Computed values

With r2SCAN+rVV10, we obtain for Ba5Se4S (Immm) (at 600 K) a lattice thermal conductivity (a) of 2.9 W/(m K), a lattice thermal conductivity (b) of 2.8 W/(m K) and a lattice thermal conductivity (c) of 2.4 W/(m K).
With r2SCAN, we obtain for monoclinic neodymium phosphate (at a temperature of 300 K) a lattice thermal conductivity (a) of 4.3 W/(m K), a lattice thermal conductivity (b) of 3.5 W/(m K) and a lattice thermal conductivity (c) of 3.9 W/(m K). When it is measured, the thermal conductivity is 3.05 W/(m K) (polycrystal, 298 K, from thermal diffusivity).
Calculations on BaMn2P2 (I4/mmm, #139) (at a temperature of 600 K) with r2SCAN yield a lattice thermal conductivity (a) of 3.1 W/(m K), a lattice thermal conductivity (b) of 3.1 W/(m K) and a lattice thermal conductivity (c) of 1.6 W/(m K).
With r2SCAN, we obtain for C40 NbSi2 (P6222) (at 600 K) (remark: metallic, and in good metals electrons carry most of the heat; by r2SCAN, their part is 24 W/(m K) at 300 K; the lattice part leaves out scattering by electrons, so may be too high) a lattice thermal conductivity of 11 W/(m K), an isotopically pure lattice thermal conductivity of 11 W/(m K), a lattice thermal conductivity in 100 nm grains of 7.5 W/(m K), a lattice thermal diffusivity of 4.0 mm²/s, an isochoric heat capacity of 2.74 MJ/(m³ K) and a heat capacity weighted anharmonic linewidth percent of frequency of 0.67.